Simulation summary

Crystal & Symmetry & System & Method & Remark & Highest zone-center phonon [cm⁻¹] & expt. \\
\hline
BN$_{6}$Sc$_{4}$Y & P3m1 & - & MACE-MPA-0 (machine-learned potential) & without LO-TO splitting & 1082 & - \\
PdTe$_{2}$ & P-3m1, No. 164 & +2.25% shear deformation between [1-100] and [0001] & optB88-vdW & without LO-TO splitting & 175 & - \\
TiMoS$_{4}$ & P-6m2, No. 187 & - & LDA & without LO-TO splitting & 445 & - \\
PtZn & P6$_{3}$/mmc, No. 194 & - & PBEsol & without LO-TO splitting & 191 & - \\
CuAu-ordered CuInSe$_{2}$ & - & +2% equibiaxial strain in (001) & WC & without LO-TO splitting & 199 & unstrained CuInSe2 (I-42d): highest zone-centre phonon 212 cm⁻¹ (unpolarised far-infrared reflectivity) \\
MgZr$_{2}$N$_{3}$Br & P4/mmm, No. 123 & - & PBEsol & without LO-TO splitting & 665 & - \\
rock-salt TaC & Fm-3m & - & r2SCAN & without LO-TO splitting & 542 & - \\
CuPt-ordered In$_{0.5}$Ga$_{0.5}$Sb & - & under 4 GPa & r2SCAN & without LO-TO splitting & 227 & - \\
ZrGeO$_{4}$ & Cmmm, No. 65 & - & rigid-ion Morse (force field) & without LO-TO splitting & 956 & ZrGeO4 (I41/a): highest zone-centre phonon 802 cm⁻¹ (powder, Raman spectroscopy) \\
S & P3221 & +1.5% uniaxial strain along [1-100] & PBE+D3(BJ) & without LO-TO splitting & 461 & unstrained S (orthorhombic S8, Fddd): highest zone-centre phonon 470 cm⁻¹ (powder, Raman) \\
ZrN & P6$_{3}$/mmc, No. 194 & -3% equibiaxial strain in (0001) & PBEsol & without LO-TO splitting & 647 & - \\
CsCl-type CuZr & - & (111) plane strained biaxially by +3%, remaining dimensions unchanged & LDA & without LO-TO splitting & 155 & - \\
SrMgSi & P4/nmm, No. 129 & - & r2SCAN & without LO-TO splitting & 306 & - \\
Sc$_{3}$C$_{2}$Cl & P-3m1, No. 164 & - & PBEsol & without LO-TO splitting & 617 & - \\
Ba2NbSnO6 & I4/m & - & MACE-MPA-0 (machine-learned potential) & without LO-TO splitting & 410 & - \\
h-ScN & P63/mmc & - & PBE & without LO-TO splitting & 498 & ScN (Fm-3m): highest zone-centre phonon 340.7 cm⁻¹ (film, spectroscopic ellipsometry) \\
2H-SiC & P6$_{3}$mc, No. 186 & +0.75% shear deformation between [1-100] and [0001] & PBEsol & without LO-TO splitting & 826 & unstrained SiC (3C (zinc blende), F-43m): highest zone-centre phonon 797.5 cm⁻¹ (292 K, FTIR reflectance) \\
TiAsCl & P3m1 & -1% biaxial strain in the (0001) plane & PBE+D3(BJ) & without LO-TO splitting & 322 & - \\
ordered Mg$_{0.5}$Zn$_{0.5}$O & P4/mmm, No. 123 & [100] axis strained uniaxially by -1% & rigid-ion Morse (force field) & without LO-TO splitting & 661 & - \\
wurtzite GaN & - & - & GFN1-xTB (tight binding) & without LO-TO splitting & 461 & highest zone-centre phonon 692 cm⁻¹ (300 K, inelastic x-ray scattering) \\
CaI$_{2}$ & Pnnm, No. 58 & - & PBEsol & without LO-TO splitting & 194 & - \\
monoclinic NaOH & - & +1% equibiaxial strain in (001) & r2SCAN & without LO-TO splitting & 3807 & - \\
MnLi & Pm-3m, No. 221 & using the MnV cell parameters & PBE & without LO-TO splitting & 477 & - \\
LiBiCl$_{6}$ & R-3, No. 148 & [0001] axis strained uniaxially by +1% & PBEsol & without LO-TO splitting & 267 & - \\
Re$_{2}$MoO$_{9}$ & P4/mmm, No. 123 & - & PET-OMat-S (machine-learned potential) & without LO-TO splitting & 747 & - \\
PbMgZnN2 & P2/c & - & MACE-MPA-0 (machine-learned potential) & without LO-TO splitting & 499 & - \\
LaBiAl$_{2}$O$_{6}$ & Fm-3m, No. 225 & - & PBEsol & without LO-TO splitting & 787 & - \\
Mg2CdZnO4 & P4/mmm & - & PBEsol & without LO-TO splitting & 563 & - \\
TiSi$_{2}$O$_{6}$ & C2, No. 5 & - & PBE & without LO-TO splitting & 1086 & - \\
BaSrHf2O6 & Cmmm & - & PBEsol & without LO-TO splitting & 801 & - \\
In2GaAlS6 & R3 & - & SevenNet-l3i5 (machine-learned potential) & without LO-TO splitting & 341 & - \\
Y$_{2}$Ga$_{3}$N$_{5}$ & R-3m, No. 166 & - & MACE-MPA-0 (machine-learned potential) & without LO-TO splitting & 549 & - \\